LDA run on ScNbW₄ in F4̄3m finished: volume = 17.1 Å³/atom
PBEsol run on Cd2SnGeAs4 in I-42m finished: bulk modulus = 57 GPa
r2SCAN run on Cu2ThSb2 in P-3m1 finished: density of states within about 0.2 eV of the Fermi level = 0.090 states/eV per atom
SG4 run on SrPdP in I41md (remark: without LO-TO splitting) finished: highest zone-center phonon frequency = 316 cm-1
EAM (force field) run on Fe₂NiPd in C2/m finished: volume = 12.5 Å³/atom
revTPSS run on InTaO4 in Cmmm finished: volume = 12.6 Å³/atom; vs observed: InTaO4 (P2/c): volume 11.98 Å³/atom (diffraction)
evGW0@PBEsol run on TlCdPCl₆ in P312 finished: calculated smallest direct gap = 4.355 eV
sX-LDA run on LaSi₂NbO₈ in I4̄m2 finished: calculated band gap = 3.64 eV
PBEsol run on L12 NiAu3 in Pm-3m (remark: without LO-TO splitting) finished: highest zone-center phonon frequency = 177 cm-1
HSE06+D3(BJ) run on LiHgBr₃ in C2/m, +0.5% biaxial strain in the (001) plane finished: calculated smallest direct gap = 3.023 eV, energy relative to the unstrained cell = 0.126 meV/atom, mean in-plane stress, positive in tension = 0.143 GPa
HISS run on Ga₄AlNSb₄ in R3m finished: volume = 25.0 Å³/atom
HSE06 run on AgCu in Amm2 finished: calculated band gap = 0.00 eV
optB88-vdW run on rutile-type IrO₂, -3.6% biaxial strain in the (110) plane, other dimensions held finished: density of states within about 0.2 eV of the Fermi level = 0.443 states/eV per atom
r2SCAN run on Hf2ZrTa3Mn6 in Cmmm finished: formation energy = -0.04 eV/atom
r2SCAN run on CaIrSn in P4/nmm, +3% biaxial strain in the (001) plane finished: density of states within about 0.2 eV of the Fermi level = 0.551 states/eV per atom, energy relative to the unstrained cell = 20.81 meV/atom, mean in-plane stress, positive in tension = 4.480 GPa
PBEsol run on MgCd2Zn3O6 in P3m1 finished: formation energy = -1.47 eV/atom
WC run on Rh₃Al₅ in P4mm, on the lattice of Ag3Al5 finished: calculated band gap = 0.00 eV
PET-MAD-S 1.6 (machine-learned potential) run on In3GaNSb3 in R3m (remark: without LO-TO splitting) finished: highest zone-center phonon frequency = 519 cm-1
PET-OMat-S (machine-learned potential) run on PdNi₂Ge₄ in R3̄m, +4.5% biaxial strain in the (0001) plane, other dimensions held finished: lowest optical phonon at the zone centre (negative if imaginary) = 55.42 cm⁻¹
HSE06 run on Ti₂Sn₂Te₃SSe₄ in P1, +2.4% shear strain between [010] and [001] (remark: without LO-TO splitting) finished: highest zone-center phonon frequency = 412 cm-1
r2SCAN run on KTaP2 in I-42d finished: density = 3.790 g/cm³, mean distance to the nearest neighbour = 2.599 Å, lattice constant a = 6.949 Å, lattice constant c = 10.23 Å, mean distance from the P site to its 2 nearest neighbours = 2.361 Å
rev-vdW-DF2 run on NbWSSe₃ in P3m1, at 4 GPa finished: density of states within about 0.2 eV of the Fermi level = 0.465 states/eV per atom
rVV10+U run on HfNBr in P4/nmm finished: volume = 19.6 Å³/atom; vs observed: HfNBr (Pmmn): volume 21.12 Å³/atom (diffraction)
PET-OMat-S (machine-learned potential) run on V₂B₃ in Cmcm, +3% uniaxial strain along [100], other dimensions held finished: lowest optical phonon at the zone centre (negative if imaginary) = 176.6 cm⁻¹